Simulation summary

According to r²SCAN, BaPbF4 (R-3m) has a volume of 18.5 Å³/atom. At the GGA-PBEsol level, LiPtCrO4 (Imma) shows a volume of 10.6 Å³/atom. According to r²SCAN, orthorhombic ThGeTe (Pnma) has a volume of 27.7 Å³/atom. At the GGA-PBE level, rhombohedral EuBa6Te7 (R-3) shows a volume of 42.8 Å³/atom. According to r²SCAN, monoclinic Cd3Ni3Mg14Sm4 (Pm) has a volume of 22.2 Å³/atom. According to HSE, monoclinic Co4KO8 (P2_1/m) has a volume of 9.7 Å³/atom. When SmVO4 (I41/amd) is measured, the volume is 13.89 Å³/atom (diffraction). According to r²SCAN, SmVO4 (I41/a) has a volume of 12.4 Å³/atom. As measured, InZr3 (Pm-3m) has a volume of 22.18 Å³/atom (diffraction). According to r²SCAN, Cu3Au-type InZr3 has a volume of 22.3 Å³/atom. According to r²SCAN, orthorhombic MgKBr3 (Pnma) has a volume of 28.9 Å³/atom. Experimentally, MnS (F-43m) has a volume of 21.95 Å³/atom (diffraction). According to HSE, hexagonal MnS (P6_3mc) has a volume of 22.2 Å³/atom. At the GGA-PBE level, cubic TaAlBa2O6 (Fm-3m) shows a volume of 12.9 Å³/atom. According to GGA-PBE, cubic Mn3MgC (Pm-3m) has a volume of 12.1 Å³/atom.